Computed values

compound	symmetry	system	functional	remark	average electron effective mass [m₀]	expt.
Rh2O3	R-3c	+0.5% biaxial strain in the (10-10) plane	DFT-PBEsol	doubtful	2.78	-
GaTe (gallium telluride)	-	2D sheet, +2% uniaxial strain in its plane, at right angles to a shortest lattice vector	DFT-PBEsol	-	0.25	-
3R-MoS2	R3m	-0.5% biaxial strain in the (0001) plane	non-SCC DFTB+LJ (tight binding)	-	0.92	MoS2 (P63/mmc): electron mass = 0.85 m_e (approximate, electron-doped surface layer, density of order 1e13 cm-2, ARPES)
inverse spinel Mg2SnO4	Imma	-	DFT-PBE	-	0.30	-
Mg2GeSiN4	Pc	+2% uniaxial strain along [100], other dimensions held	DFT (LDA)	-	0.31	-
GaN (gallium nitride)	-	-	AM05	-	0.16	electron mass = 0.2 m_e (wurtzite)
MgZnSSe	P3m1	-	GLLB-SC	-	0.21	-
Ag2TeO3 (silver tellurite)	C2/m	-1% uniaxial strain along [100]	DFT-PBEsol	-	1.05	-
Ca2HfZrO6	P4/mmm	-	revPBE	-	0.52	-
HfZr2TiO8	P-4m2	-	DFT-PBE	-	1.29	-
BaSrHfZrO6	P2/m	at 2 GPa	DFT (LDA)	-	0.49	-
KLiNb2O6	C2	-	DFT-PBEsol	doubtful	2.74	-
Mg2CdZnS4	R-3m	-	DFT-PBE	-	0.28	-
HfSnSi2O8	Pm	+3% biaxial strain in the (001) plane, other dimensions held	DFT-r2SCAN	-	0.39	-
MgCd2ZnO4	Pm	-	DFT-PBEsol	-	0.14	-
ordered PbS0.5Se0.5	-	2D sheet	LDA (VWN)	doubtful	0.13	-
InGaAl2N4	Pm	-	DFT-PBEsol	-	0.19	-
Pb4SSe2Te	Pm	-	MS2	-	0.35	-
Sr4GeSeTe4	R3m	-	PW91	-	0.27	-
SnGeSi2O8	Pm	+1.5% biaxial strain in the (001) plane	DFT-PBEsol	-	0.31	-
Ge2HfSnO6	P4/mmm	-	DFT-PBEsol	-	0.28	-
CSiO4	P-6m2	-	DFT-PBEsol	-	0.67	-
PbFe2ZrO6	R3	+2% uniaxial strain along [0001], other dimensions held	DFT-PBE	doubtful: the k-points may have missed a band edge, or a crossing of bands	8.06	-
BaSrZr2O6	Pmm2	+1.5% biaxial strain in the (001) plane, other dimensions held	DFT-PBE	-	0.59	-